Calculated properties

compound & space group & functional & remark & result & measured \\
\hline
Cs2CuO3 & #63 & r2SCAN+rVV10 & - & maximum local moment m_max 0.61 μ_B; saturation magnetic polarisation Js 0.00 T; energy change from FM to the most stable non-FM ordering -40 meV per magnetic atom & - \\
Sr3Cu2Fe2O5S2 & #139 & r2SCAN & - & maximum local moment m_max 3.58 μ_B; saturation magnetic polarisation Js 0.00 T; energy change from FM to the most stable non-FM ordering -374 meV per magnetic atom & - \\
LiFe2Cl6 & #43 & r2SCAN+rVV10 & - & maximum local moment m_max 3.80 μ_B; saturation magnetic polarisation Js 0.00 T; energy change from FM to the most stable non-FM ordering -3.4 meV per magnetic atom & - \\
Li2FeS2 (dilithium iron disulfide) & #7 & r2SCAN & - & maximum local moment m_max 3.24 μ_B; saturation magnetic polarisation Js 0.00 T & - \\
cryolite-type sodium hexafluoronickelate(III) & - & r2SCAN+U & the magnetic order is undecided & maximum local moment m_max 0.90 μ_B; saturation magnetic polarisation Js 0.10 T; energy change from FM to the most stable non-FM ordering 0.0 meV per magnetic atom & - \\
La2Th4Pb2C & #139 & r2SCAN+rVV10 & the magnetic order is undecided & maximum local moment m_max 0.07 μ_B; saturation magnetic polarisation Js 0.06 T; absolute spin polarisation at the Fermi level 4 %; energy change from FM to the most stable non-FM ordering 2 meV per magnetic atom & - \\
YMnGa & #189 & PBE & - & maximum local moment m_max 3.42 μ_B; saturation magnetic polarisation Js 0.00 T; absolute spin polarisation at the Fermi level 0.0 %; energy change from FM to the most stable non-FM ordering -141 meV per magnetic atom & - \\
Ba2V3F12 & #146 & r2SCAN & - & maximum local moment m_max 2.09 μ_B; saturation magnetic polarisation Js 0.13 T; energy change from FM to the most stable non-FM ordering -2.2 meV per magnetic atom & - \\
Mn3F8 & #2 & r2SCAN & - & maximum local moment m_max 3.98 μ_B; saturation magnetic polarisation Js 1.03 T; energy change from FM to the most stable non-FM ordering 3 meV per magnetic atom & - \\
K2Cu2ClF5 & #127 & r2SCAN+rVV10 & - & maximum local moment m_max 0.67 μ_B; saturation magnetic polarisation Js 0.00 T; energy change from FM to the most stable non-FM ordering -72 meV per magnetic atom & - \\
Cr2MnB4 & #71 & PBEsol & - & maximum local moment m_max 1.23 μ_B; saturation magnetic polarisation Js 0.26 T; absolute spin polarisation at the Fermi level 1 %; energy change from FM to the most stable non-FM ordering 17 meV per magnetic atom & - \\
Eu2MgHfO6 & #146 & r2SCAN & - & maximum local moment m_max 6.01 μ_B & - \\
KAu2O4 & I41/a & PBE & - & maximum local moment m_max 0.16 μ_B; saturation magnetic polarisation Js 0.10 T; absolute spin polarisation at the Fermi level 97 %; energy change from FM to the most stable non-FM ordering 1 meV per magnetic atom & - \\
UNBr & Cmme & r2SCAN+rVV10 & the magnetic order is undecided & maximum local moment m_max 1.64 μ_B; saturation magnetic polarisation Js 0.37 T; absolute spin polarisation at the Fermi level 100 %; energy change from FM to the most stable non-FM ordering 0.0 meV per magnetic atom & - \\
MnCoGe2 & #31 & PBE & - & maximum local moment m_max 2.44 μ_B; saturation magnetic polarisation Js 0.57 T; absolute spin polarisation at the Fermi level 51 %; energy change from FM to the most stable non-FM ordering 51 meV per magnetic atom & - \\
KAgCuO4 & #12 & r2SCAN & - & maximum local moment m_max 0.18 μ_B; saturation magnetic polarisation Js 0.10 T; absolute spin polarisation at the Fermi level 100 %; energy change from FM to the most stable non-FM ordering 34 meV per magnetic atom & - \\
K3Cr4F12 & #148 & r2SCAN+U & - & maximum local moment m_max 3.10 μ_B; saturation magnetic polarisation Js 0.64 T; energy change from FM to the most stable non-FM ordering 11 meV per magnetic atom & - \\
BaMn2Sn2 & #139 & r2SCAN & - & maximum local moment m_max 4.15 μ_B; saturation magnetic polarisation Js 0.00 T; absolute spin polarisation at the Fermi level 0.0 %; energy change from FM to the most stable non-FM ordering -95 meV per magnetic atom & - \\
Sr2CuRhO6 & #87 & r2SCAN & - & maximum local moment m_max 1.15 μ_B; saturation magnetic polarisation Js 0.39 T; absolute spin polarisation at the Fermi level 100 %; energy change from FM to the most stable non-FM ordering 9 meV per magnetic atom & - \\
Sr2ScRuO6 & #87 & r2SCAN & - & maximum local moment m_max 1.54 μ_B; saturation magnetic polarisation Js 0.00 T; energy change from FM to the most stable non-FM ordering -64 meV per magnetic atom & Sr2ScRuO6 (P21/c): ordered moment 1.97 μB (for Ru, 3 K, neutron powder diffraction) \\
BiMnRuO6 & #102 & r2SCAN & - & maximum local moment m_max 2.59 μ_B; saturation magnetic polarisation Js 0.00 T; energy change from FM to the most stable non-FM ordering -20.6 meV per magnetic atom & - \\
BaFe2Se2S2 & #12 & r2SCAN & - & maximum local moment m_max 3.20 μ_B; saturation magnetic polarisation Js 0.00 T & - \\
Mn2OsIr3Ga2 & P-4m2 & r2SCAN & - & maximum local moment m_max 3.57 μ_B; saturation magnetic polarisation Js 0.00 T; absolute spin polarisation at the Fermi level 0.0 %; energy change from FM to the most stable non-FM ordering -58 meV per magnetic atom & - \\
Heusler Mn2VAl & - & PBEsol & - & maximum local moment m_max 1.29 μ_B; saturation magnetic polarisation Js 0.49 T; absolute spin polarisation at the Fermi level 92 % & ordered moment 1.5 μB (for Mn, give or take 0.3, by neutron diffraction), saturation moment per atom 0.485 μB (L21, 5 K) \\